Computed values

compound & symmetry & system & functional & remark & result & experiment \\
\hline
tetragonal Ga₂S₂Te & I4₁md, #109 & Zn(Ga), 25% Zn substitution & PBEsol+D3(BJ) & doubtful: the moment doesn't fit the electron count, so bands are partly filled on this k-mesh & net spin magnetization integrated over the cell 0.808 Bohr magnetons; largest atomic spin magnetic moment 0.374 Bohr magnetons & - \\
CuPt-ordered Ga₂PAs & R3m, #160 & - & PET-MAD-S 1.6 (machine-learned potential) & - & formation energy from the elements -0.47 eV atom⁻¹ & - \\
(100) alpha-LiSiNO surface & - & 7.9 Å thin film & PBEsol & - & E_vac − E_CBM 2.56 eV & - \\
(112̄0) hexagonal TaNbC₂ surface & P6̄m2, #187 & 3.7 Å thin film & r2SCAN & - & N(E) within ~0.2 eV of E_F 0.251 states/eV per atom & - \\
(010) orthorhombic WMo₃ surface & Cmmm, #65 & 6.7 Å thin film & PW91 & doubtful: it includes the strain energy of another functional's geometry & surface energy σ 2.99 J m⁻² & - \\
SrIn2As2 & P63/mmc & - & r2SCAN & - & lattice parameter a 4.255 Å; lattice parameter c 18.22 Å & a = 4.222, c = 18.11 Å (hexagonal EuIn2P2 type, single crystal, 200 K, single-crystal X-ray diffraction) \\
(112̄0) rhombohedral KLuS₂ surface & R3̄m, #166 & 8.0 Å thin film & PBE & - & surface energy σ 0.60 J m⁻² & - \\
tetragonal Cd₃F₂Br₄ & I4/mmm, #139 & - & PBEsol & doubtful & m_h* (harmonic average over directions) 1.277 m_e & - \\